Calculated properties

When unstrained BeS (F-43m) is measured, the band gap is 5.5 eV. Within B3PW91, tetragonal BeS (P4₂/mnm) (biaxial ε_∥ = +3%, (001) plane) is found to have a calculated band gap of 4.9 eV.
Within rev-vdW-DF2, Ce2N2Se (P-3m1) (-1% biaxial strain in the (0001) plane) is found to have a calculated band gap of 0.5 eV.
Within HSE, hexagonal CoB₂ (P6₃/mmc) is found to have a calculated band gap of 0.0 eV.
Within r²SCAN, trigonal Al₂B₆N₅P₃ (P3m1) is found to have a calculated band gap of 0.4 eV.
Within r2SCAN+D3(BJ)-ATM, tetragonal Zn₂SnSe₄ (I-4) (at 1.5 gigapascals) is found to have a calculated band gap of 1.3 eV.
Within HSE, wolframite-type InVO₄ (P2/c) (+1.5% (100) biaxial strain, out-of-plane dimension fixed) is found to have a calculated band gap of 3.0 eV.
trigonal CuPd₂In₃ (P-3m1) was studied in HSE12s, where its calculated band gap equals 0.0 eV.
monoclinic InGaPBi (Cc) was studied in TASK (remark: doubtful: so small a gap may close between the k-points), where its calculated band gap equals 0.1 eV.
As measured, RbIO3 (R3m) has a band gap of 4.0 eV (powder). Within HSE, rhombohedral RbIO₃ (R3m) is found to have a calculated band gap of 3.9 eV.
CdHg2S3 (Cc) was studied in HSE, where its calculated band gap equals 0.9 eV.
WGeSi (F222) was studied in GGA-PBEsol, where its calculated band gap equals 0.0 eV.
orthorhombic TaNbRu₂ (Imma) was studied in r²SCAN, where its calculated band gap equals 0.0 eV.
Within HSE, trigonal RbKSeS (P3m1) is found to have a calculated band gap of 2.1 eV.
Within HSE, orthorhombic Ag₄Li₂InGa (Cmmm) (in the Ag₄Zn₂InGa lattice) is found to have a calculated band gap of 0.0 eV.
rhombohedral CdInPS (R3m) (-1.2% [0001] uniaxial strain) was studied in PBEsol0, where its calculated band gap equals 2.1 eV.
Measurements on unstrained CaSb2O6 (layered structure, P-31m) find a band gap of 3.6 eV. Within mBJ, PbSb2O6-type CaSb₂O₆ (P-31m) (biaxial ε_∥ = -1.5%, (0001) plane) is found to have a calculated band gap of 5.0 eV.
tetragonal Lu₂Zr₂Ag (I4/mmm) was studied in r2SCAN+SOC, where its calculated band gap equals 0.0 eV.
In the lab, BN (R3m) shows an optical gap of 5.95 eV (3-layer polytype, 8 K, micro-photoluminescence). Within TPSSh, rhombohedral BN is found to have a calculated band gap of 5.0 eV.
Ta2RuV2N5 (P3m1) was studied in HSE, where its calculated band gap equals 0.0 eV.
Within HSE, monoclinic KAlS₂ (C2/c) is found to have a calculated band gap of 4.5 eV.
Within HSE, orthorhombic GaIn₃PAs₃ (Pmm2) is found to have a calculated band gap of 0.6 eV.
Within HSE, WC-type ZrTe is found to have a calculated band gap of 0.0 eV.
Within GGA-PBEsol, cubic CuGa₅O₈ (F-43m) is found to have a calculated band gap of 0.0 eV.
Within rSCAN, tetragonal Mg₃Pt₂Cu (P4/mmm) is found to have a calculated band gap of 0.0 eV.